Simulation summary

Calculations on CaLaGaPb (Amm2) with DFT (PBEsol) yield a density of states within about 0.2 eV of the Fermi level of 0.592 states/eV per atom, a mean Fermi velocity of 3.047 10⁵ m/s, a shear modulus (Hill average) of 27.19 GPa, a Young's modulus (Hill average) of 68.87 GPa, a Poisson's ratio (Hill average) of 0.266 and a longitudinal speed of sound in a polycrystal of 3.627 km/s.

Calculations on Ti₂VW₃ (#123) with HSE06 hybrid DFT yield a density of states within about 0.2 eV of the Fermi level of 1.098 states/eV per atom.

Calculations on Pd3Sn (Fm-3m) with HSE06 hybrid DFT yield a density of states within about 0.2 eV of the Fermi level of 0.317 states/eV per atom and a mean Fermi velocity of 11.07 10⁵ m/s.

With DFT (PBEsol), we obtain for CsTaBr3 (P63/mmc) (on the lattice of CsTaCl3) (remark: doubtful: the k-mesh, or the interpolation on it, may be too coarse) a density of states within about 0.2 eV of the Fermi level of 0.282 states/eV per atom.

With r²SCAN+SOC, we obtain for Sc₄SiTe₃ (#221) a density of states within about 0.2 eV of the Fermi level of 0.436 states/eV per atom.

Calculations on Pt₂Zn₄InSi (#187) with optB86b-vdW yield a density of states within about 0.2 eV of the Fermi level of 0.194 states/eV per atom.

Calculations on Ta₂Co₃NiSi₄ (#21) with r2SCAN meta-GGA yield a density of states within about 0.2 eV of the Fermi level of 0.447 states/eV per atom, a spin polarisation near the Fermi level of 8.27 %, a shear modulus (Hill average) of 111.0 GPa, a Young's modulus (Hill average) of 286.3 GPa, a largest spin moment on one atom of 0.333 μB and a Poisson's ratio (Hill average) of 0.290.

Calculations on Hf2VS2Se4 (Cm) (on the lattice of Hf2TaS2Se4) with rev-vdW-DF2 yield a density of states within about 0.2 eV of the Fermi level of 0.499 states/eV per atom, a spin polarisation near the Fermi level of 81.47 % and a largest spin moment on one atom of 1.167 μB.

With BLYP, we obtain for bcc chromium metal (under +4.5% shear between [001] and [110]) a density of states within about 0.2 eV of the Fermi level of 0.750 states/eV per atom, a mean Fermi velocity of 5.110 10⁵ m/s, an energy relative to the unstrained cell of 5.019 meV/atom and a shear stress of 3.797 GPa.

With DFT (PBEsol), we obtain for PtCu₆Tl (#187) (remark: doubtful) a density of states within about 0.2 eV of the Fermi level of 0.325 states/eV per atom.

Calculations on ordered Ba₀.₅Sr₀.₅Ga₂ (#10) with DFT-LDA yield a density of states within about 0.2 eV of the Fermi level of 0.463 states/eV per atom.

Calculations on β-MoGe2 (I4/mmm) (+2.4% biaxial strain in the (100) plane) with MS2 yield a density of states within about 0.2 eV of the Fermi level of 0.236 states/eV per atom and a mean Fermi velocity of 3.821 10⁵ m/s.

Calculations on MnCo (#221) (+3% uniaxial strain parallel to [001]) with r2SCAN meta-GGA yield a density of states within about 0.2 eV of the Fermi level of 0.762 states/eV per atom, a mean Fermi velocity of 3.519 10⁵ m/s, a spin polarisation near the Fermi level of 85.80 %, a largest spin moment on one atom of 3.006 μB, an energy relative to the unstrained cell of 8.381 meV/atom and a uniaxial stress, positive in tension of 6.222 GPa.

Calculations on ZrIr₂Si (#63) (-2.25% (010) biaxial strain, out-of-plane dimension fixed) with r2SCAN meta-GGA yield a density of states within about 0.2 eV of the Fermi level of 0.527 states/eV per atom, an energy relative to the unstrained cell of 31.85 meV/atom and a mean in-plane stress, positive in tension of -15.35 GPa.

With DFT-LDA, we obtain for Zr₂SnP (#194) a density of states within about 0.2 eV of the Fermi level of 0.712 states/eV per atom.

As measured, unstrained Fe3Si (DO3 ordered, Fm-3m) has an ordered moment of 1.35 μB (for Fe, polarized neutron diffraction). Calculations on Fe₃Si (triiron silicide) (#225) (+2.4% [001] uniaxial strain, lateral dimensions fixed) with DFT (PBEsol) yield a density of states within about 0.2 eV of the Fermi level of 0.852 states/eV per atom, a mean Fermi velocity of 2.322 10⁵ m/s, a spin polarisation near the Fermi level of 2.84 %, a largest spin moment on one atom of 2.522 μB, an energy relative to the unstrained cell of 5.388 meV/atom and a uniaxial stress, positive in tension of 6.868 GPa.

With MS2, we obtain for MgCdTeSe (#123) a density of states within about 0.2 eV of the Fermi level of 0.122 states/eV per atom.

Calculations on AuGeSb (F-43m) (+2% uniaxial strain along [110]) with HSE06 hybrid DFT yield a density of states within about 0.2 eV of the Fermi level of 0.194 states/eV per atom and a mean Fermi velocity of 9.039 10⁵ m/s.

With DFT (PBEsol), we obtain for RuFeZn4 (Pmmm) a density of states within about 0.2 eV of the Fermi level of 0.572 states/eV per atom, a spin polarisation near the Fermi level of -33.07 %, a largest spin moment on one atom of 2.110 μB and an orbital moment of the most magnetic element of 0.059 μB.

With DFT (PBEsol), we obtain for Mg₂ScAl (#139) a density of states within about 0.2 eV of the Fermi level of 0.601 states/eV per atom.

With TM, we obtain for ScPt₂Cd (#123) (under an applied pressure of 5 GPa) a density of states within about 0.2 eV of the Fermi level of 0.267 states/eV per atom and a mean Fermi velocity of 7.893 10⁵ m/s.

Calculations on Ag₃Hg (#221) with WC yield a density of states within about 0.2 eV of the Fermi level of 0.265 states/eV per atom and a mean Fermi velocity of 12.28 10⁵ m/s.

Calculations on Cu₂GeAs₂ (#122) (fixed Cu₂GeP₂ cell) with DFT (PBEsol) yield a density of states within about 0.2 eV of the Fermi level of 0.054 states/eV per atom.

Calculations on WSb₂ (#140) with r2SCAN meta-GGA yield a density of states within about 0.2 eV of the Fermi level of 0.622 states/eV per atom.

Calculations on MgMnRu₄Ga₂ (#123) (under an applied pressure of 7.5 GPa) with DFT-LDA yield a density of states within about 0.2 eV of the Fermi level of 0.847 states/eV per atom, a spin polarisation near the Fermi level of 15.56 %, a largest spin moment on one atom of 2.237 μB, a magnetocrystalline anisotropy (positive for an easy axis) of 0.018 meV/atom, a magnetocrystalline anisotropy per volume (positive for an easy axis) of 0.230 MJ/m³ and an orbital moment of the most magnetic element of 0.040 μB.

With BEEF-vdW, we obtain for Zn₂Cd₂S₃Se (#123) a density of states within about 0.2 eV of the Fermi level of 0.216 states/eV per atom.

With HSE06 hybrid DFT, we obtain for CdO (Pm-3m) (at 12 GPa) a density of states within about 0.2 eV of the Fermi level of 0.038 states/eV per atom.

With HSE12s, we obtain for GeSc₂Se₂Te₂ (#166) a density of states within about 0.2 eV of the Fermi level of 0.500 states/eV per atom.

Calculations on 1T-platinum diselenide with r²SCAN+rVV10 yield a density of states within about 0.2 eV of the Fermi level of 0.130 states/eV per atom.

Calculations on Ta₄Fe₃ (#191) with PBEsol+SOC yield a density of states within about 0.2 eV of the Fermi level of 0.909 states/eV per atom, a largest spin moment on one atom of 1.508 μB and a largest orbital moment on one atom, in size of 0.066 μB.

Calculations on Mg5Y (P4/mmm) with HSEsol yield a density of states within about 0.2 eV of the Fermi level of 0.359 states/eV per atom.

In the lab, unstrained Fe (Im-3m) shows a magnetic anisotropy constant of 0.05 MJ/m³. In the lab, unstrained Fe (bcc, Im-3m) shows an ordered moment of 2.2 μB (for Fe, 0 K, neutron diffraction). Calculations on bcc iron (-0.8% uniaxial strain parallel to [111]) with DFT (PBEsol) yield a density of states within about 0.2 eV of the Fermi level of 0.951 states/eV per atom, a mean Fermi velocity of 4.184 10⁵ m/s, a spin polarisation near the Fermi level of 43.51 %, a largest spin moment on one atom of 2.066 μB, a magnetocrystalline anisotropy (positive for an easy axis) of -0.003 meV/atom and a magnetocrystalline anisotropy per volume (positive for an easy axis) of -0.047 MJ/m³.